## rhombohedral ordered In0.5Al0.5Sb (R3m, No. 160), Cd atom occupying an In lattice site (Cd_In), site fraction 1/7
vdW-DF-C09 results
calculated maximum gap around the Fermi energy: 0.519 eV
calculated gap between the highest occupied and lowest unoccupied levels: 0.000 eV

## cubic MgNi(110) slab (Pm-3m, No. 221), thickness t = 12.8 Å
r2SCAN+rVV10 results
remark: doubtful: it includes the strain energy of another functional's geometry
surface formation energy: 1.53 J/m²

## Ruddlesden–Popper TiLaKO4(100) slab, thickness t = 7.6 Å
r2SCAN+rVV10 results
calculated lowest direct bandgap: 3.430 eV
experimental value: bulk TiLaKO4 (P4/nmm): band gap 4.09 eV (powder)

## monoclinic Nb2YLaO8 (C2, No. 5)
r2SCAN results
calculated energy gap: 4.23 eV

## rhombohedral Al2InScO6 (R3, No. 146)
LDA results
direction-averaged hole mass m_h (harmonic mean): 1.954 m₀

## ordered PbTe0.5Se0.5, sheet
PBE0@PBE results
VBM depth below vacuum: 4.96 eV

## cubic InHf3N4 (Pm-3m, No. 221), Sn atom occupying an In lattice site (Sn_In), site fraction 1/4
PBEsol results
lattice parameter a: 4.556 Å
⟨d_NN⟩ (dopant site, 6-fold coordination): 2.325 Å
lattice volume change on a per-atom basis: 0.600 %

## monoclinic Mo3S5Se (Cm, No. 8), Cl atom occupying a S lattice site (Cl_S) (site 3 of 5), dopant: Cl, 10%
PBE+D3(BJ) results
lattice parameter a: 12.30 Å
b: 3.169 Å
cell length c: 9.523 Å
⟨d_NN⟩ (dopant site, 3-fold coordination): 2.504 Å
lattice volume change on a per-atom basis: 0.173 %